compound  symmetry  system  theory  remark  result  experiment
Mg3S2Se  #119  -  PBEsol  -  Hill shear modulus 17.09 GPa; Hill Young's modulus EH 46.43 GPa; second-order elastic constant C11 84.21 GPa; second-order elastic constant C12 32.01 GPa; second-order elastic constant C13 48.67 GPa  -
Mg2Zn3SeTe4  #160  -  PET-OMAD-S+D3(BJ) (machine-learned potential)  -  Hill shear modulus 17.11 GPa; Hill Young's modulus EH 45.89 GPa; Poisson's ratio νH in the Hill approximation 0.341; polycrystalline longitudinal sound velocity 3.770 km/s; S-wave velocity of the polycrystalline material 1.850 km/s; Debye characteristic temperature from elastic data 204.4 K  -
sphalerite ZnSe  -  -  PBE  -  Hill shear modulus 27.04 GPa; Hill Young's modulus EH 69.99 GPa; second-order elastic constant C11 79.49 GPa; second-order elastic constant C12 45.28 GPa; second-order elastic constant C44 36.76 GPa  shear modulus 29.1 GPa, Young's modulus 69 GPa, C11 81 GPa (cubic, 293 K), C12 48.8 GPa (cubic ZnS structure), C44 39.84 GPa (zinc blende)
HfZrMoN3  #44  -  MACE-MPA-0 (machine-learned potential)  -  Hill shear modulus 85.34 GPa; Hill Young's modulus EH 228.8 GPa; Poisson's ratio νH in the Hill approximation 0.340; polycrystalline longitudinal sound velocity 6.131 km/s; S-wave velocity of the polycrystalline material 3.016 km/s; Debye characteristic temperature from elastic data 440.1 K  -
SrCaTi2O6  #225  -  PBEsol  -  Hill shear modulus 114.3 GPa; Hill Young's modulus EH 285.1 GPa; second-order elastic constant C11 359.7 GPa; second-order elastic constant C12 102.6 GPa; second-order elastic constant C44 105.7 GPa  -
Fe2Co3Ni3  #99  -  EAM (force field)  -  Hill shear modulus 60.44 GPa; Hill Young's modulus EH 161.1 GPa; second-order elastic constant C11 193.8 GPa; second-order elastic constant C12 143.9 GPa; second-order elastic constant C13 143.5 GPa; second-order elastic constant C33 193.1 GPa  -
CoPt2Ni  #47  -  MACE-MPA-0 (machine-learned potential)  -  Hill shear modulus 97.00 GPa; Hill Young's modulus EH 255.2 GPa; Poisson's ratio νH in the Hill approximation 0.315; polycrystalline longitudinal sound velocity 4.801 km/s; S-wave velocity of the polycrystalline material 2.494 km/s; Debye characteristic temperature from elastic data 348.8 K  -
TaWRu2  Pmmm  -  MACE-MPA-0 (machine-learned potential)  -  Hill shear modulus 75.50 GPa; Hill Young's modulus EH 205.2 GPa; Poisson's ratio νH in the Hill approximation 0.359; polycrystalline longitudinal sound velocity 4.764 km/s; S-wave velocity of the polycrystalline material 2.235 km/s; Debye characteristic temperature from elastic data 299.9 K  -
InGaP2  #160  cell parameters taken from InGaAs2  PBEsol  -  Hill shear modulus 35.40 GPa; Hill Young's modulus EH 82.49 GPa; second-order elastic constant C11 90.24 GPa; second-order elastic constant C12 17.70 GPa; second-order elastic constant C13 12.66 GPa; second-order elastic constant C33 103.1 GPa  -
Y2InGaO6  R3  -  MACE-MPA-0 (machine-learned potential)  -  Hill shear modulus 54.71 GPa; Hill Young's modulus EH 146.1 GPa; second-order elastic constant C11 252.3 GPa; second-order elastic constant C12 136.8 GPa; second-order elastic constant C13 93.64 GPa; second-order elastic constant C33 201.3 GPa  -
BiLaO3  #161  pressure: 5 GPa  CHGNet 0.3.0 (machine-learned potential)  -  Hill shear modulus 22.37 GPa; Hill Young's modulus EH 60.82 GPa; second-order elastic constant C11 171.7 GPa; second-order elastic constant C12 116.6 GPa; second-order elastic constant C13 54.20 GPa; second-order elastic constant C33 50.69 GPa  -
wurtzite CdO  #186  -  r2SCAN  -  Hill shear modulus 14.96 GPa; Hill Young's modulus EH 42.75 GPa; second-order elastic constant C11 141.7 GPa; second-order elastic constant C12 111.1 GPa; second-order elastic constant C13 94.56 GPa  -
TaRuO4  P21/c  -  MACE-MPA-0 (machine-learned potential)  -  Hill shear modulus 91.00 GPa; Hill Young's modulus EH 243.4 GPa; Poisson's ratio νH in the Hill approximation 0.337; polycrystalline longitudinal sound velocity 6.394 km/s; S-wave velocity of the polycrystalline material 3.167 km/s; Debye characteristic temperature from elastic data 482.5 K  -
GeSSe  #156  -  MACE-MPA-0+D3(BJ) (machine-learned potential)  -  Hill shear modulus 18.82 GPa; Hill Young's modulus EH 49.35 GPa; second-order elastic constant C11 127.4 GPa; second-order elastic constant C12 53.95 GPa; second-order elastic constant C13 13.73 GPa; second-order elastic constant C33 44.83 GPa  -
face-centered cubic Cu  -  -  PET-OMat-S (machine-learned potential)  -  Hill shear modulus 48.91 GPa; Hill Young's modulus EH 131.9 GPa; second-order elastic constant C11 177.8 GPa; second-order elastic constant C12 128.9 GPa; second-order elastic constant C44 77.50 GPa  shear modulus 46 GPa (99.90% pure), Young's modulus 117 GPa (hard temper), C11 170 GPa (single crystal, 300 K, ultrasonic pulse-echo), C12 121.4 GPa (fcc), C44 75.4 GPa (cubic, single crystal, 298 K)
MgCuO2  #40  -  MACE-MPA-0 (machine-learned potential)  -  Hill shear modulus 20.96 GPa; Hill Young's modulus EH 59.10 GPa  -
Mg3Hg3Se2Te4  #156  cell parameters taken from Cd3Hg3Se2Te4  PET-MAD-S 1.6 (machine-learned potential)  -  Hill shear modulus 14.03 GPa; Hill Young's modulus EH 37.20 GPa; second-order elastic constant C11 57.79 GPa; second-order elastic constant C12 26.39 GPa; second-order elastic constant C13 21.78 GPa; second-order elastic constant C33 64.88 GPa  -
In4Se3S  #6  -  SevenNet-l3i5+D3(BJ) (machine-learned potential)  -  Hill shear modulus 12.22 GPa; Hill Young's modulus EH 32.23 GPa; Poisson's ratio νH in the Hill approximation 0.318  -
Ba2CaTi3O9  #35  -  MACE-MPA-0 (machine-learned potential)  -  Hill shear modulus 46.49 GPa; Hill Young's modulus EH 116.7 GPa; Poisson's ratio νH in the Hill approximation 0.256; polycrystalline longitudinal sound velocity 5.279 km/s; S-wave velocity of the polycrystalline material 3.025 km/s; Debye characteristic temperature from elastic data 424.1 K  -
InGaAl2O6  #8  -  MACE-MPA-0 (machine-learned potential)  -  Hill shear modulus 45.97 GPa; Hill Young's modulus EH 124.4 GPa; Poisson's ratio νH in the Hill approximation 0.353; polycrystalline longitudinal sound velocity 6.369 km/s; S-wave velocity of the polycrystalline material 3.035 km/s; Debye characteristic temperature from elastic data 455.2 K  -
zinc-blende ZnS  -  -  PBEsol  -  Hill shear modulus 34.89 GPa; Hill Young's modulus EH 90.89 GPa; second-order elastic constant C11 104.8 GPa; second-order elastic constant C12 62.71 GPa; second-order elastic constant C44 48.95 GPa  shear modulus 32.3 GPa (sphalerite), Young's modulus 74 GPa (polycrystal, CVD, treated at high temperature and pressure), C11 104 GPa (cubic, single crystal), C12 65 GPa (sphalerite, single crystal, 298 K), C44 45.1 GPa (cubic, single crystal, 302 K)
Sr2HfZrO6  #25  -  MACE-MPA-0 (machine-learned potential)  -  Hill shear modulus 59.94 GPa; Hill Young's modulus EH 157.6 GPa; Poisson's ratio νH in the Hill approximation 0.315; polycrystalline longitudinal sound velocity 5.996 km/s; S-wave velocity of the polycrystalline material 3.118 km/s; Debye characteristic temperature from elastic data 425.3 K  -
InSbO2S2  #65  -  PET-MAD-S 1.6 (machine-learned potential)  -  Hill shear modulus 40.49 GPa; Hill Young's modulus EH 105.4 GPa; Poisson's ratio νH in the Hill approximation 0.301; polycrystalline longitudinal sound velocity 5.188 km/s; S-wave velocity of the polycrystalline material 2.765 km/s; Debye characteristic temperature from elastic data 355.0 K  -
Ga3PAs2  #44  cell parameters taken from In3PAs2  PET-MAD-S 1.6 (machine-learned potential)  -  Hill shear modulus 32.09 GPa; Hill Young's modulus EH 67.02 GPa; Poisson's ratio νH in the Hill approximation 0.044; polycrystalline longitudinal sound velocity 4.139 km/s; S-wave velocity of the polycrystalline material 2.858 km/s; Debye characteristic temperature from elastic data 306.8 K  -
CdS  P63/mmc  -  PBEsol  -  Hill shear modulus 16.26 GPa; Hill Young's modulus EH 45.78 GPa; second-order elastic constant C11 110.5 GPa; second-order elastic constant C12 68.39 GPa; second-order elastic constant C13 60.07 GPa  CdS (hexagonal, P63mc): shear modulus 15 GPa (293 K, polycrystal average from single-crystal data), Young's modulus 42 GPa (polycrystal, 293 K)
YSc6InN8  #25  -  MACE-MPA-0 (machine-learned potential)  -  Hill shear modulus 136.8 GPa; Hill Young's modulus EH 326.9 GPa  -
In2GaP3  #156  -  GFN1-xTB (tight binding)  -  Hill shear modulus 29.11 GPa; Hill Young's modulus EH 76.66 GPa; second-order elastic constant C11 109.5 GPa; second-order elastic constant C12 48.84 GPa; second-order elastic constant C13 45.33 GPa; second-order elastic constant C33 130.4 GPa  -
Ga4P2AsSb  #111  -  GFN1-xTB (tight binding)  -  Hill shear modulus 29.73 GPa; Hill Young's modulus EH 77.13 GPa; second-order elastic constant C11 91.96 GPa; second-order elastic constant C12 50.40 GPa; second-order elastic constant C13 48.57 GPa; second-order elastic constant C33 91.26 GPa  -
Rh3Pb2Te2  #166  -  MACE-MPA-0 (machine-learned potential)  -  Hill shear modulus 31.16 GPa; Hill Young's modulus EH 80.39 GPa; second-order elastic constant C11 110.5 GPa; second-order elastic constant C12 43.78 GPa; second-order elastic constant C13 45.63 GPa; second-order elastic constant C33 86.46 GPa  -
VTiCN  #123  -  GFN1-xTB (tight binding)  -  Hill shear modulus 111.4 GPa; Hill Young's modulus EH 289.0 GPa; second-order elastic constant C11 367.9 GPa; second-order elastic constant C12 209.8 GPa; second-order elastic constant C13 136.9 GPa; second-order elastic constant C33 431.4 GPa  -
trigonal Te  #152  -  PBEsol+D3  doubtful  Hill shear modulus 25.88 GPa; Hill Young's modulus EH 63.69 GPa; second-order elastic constant C11 62.98 GPa; second-order elastic constant C12 15.10 GPa; second-order elastic constant C13 31.82 GPa; second-order elastic constant C33 82.08 GPa  shear modulus 16 GPa (trigonal), Young's modulus 41 GPa, C11 32.8 GPa (trigonal, adiabatic), C12 9 GPa (single crystal, 293 K, ultrasonic), C13 25.7 GPa (trigonal, single crystal, 298 K), C33 71 GPa (single crystal)
LaLuAl2O6  #164  -  MACE-MPA-0 (machine-learned potential)  -  Hill shear modulus 60.20 GPa; Hill Young's modulus EH 159.4 GPa; second-order elastic constant C11 182.2 GPa; second-order elastic constant C12 113.5 GPa; second-order elastic constant C13 136.3 GPa; second-order elastic constant C33 257.2 GPa  -